LiGaTi2O6 [P4/mmm] | SevenNet-0 (machine-learned potential) | volume per atom 11.4 Å^3/atom
SnSi2Ge3 [I-4m2] | r2SCAN meta-GGA | volume per atom 23.6 Å^3/atom
rock-salt VN [Fm-3m] | DFT (PBE) | volume per atom 8.8 Å^3/atom [expt.: volume = 8.82 Å³/atom (293 K, diffraction)]
cubic perovskite SrTiO3, (001)-plane biaxial strain: -1.6% | DFT-LDA | volume per atom 11.3 Å^3/atom [expt.: unstrained SrTiO3 (Pm-3m): volume = 11.91 Å³/atom (diffraction)]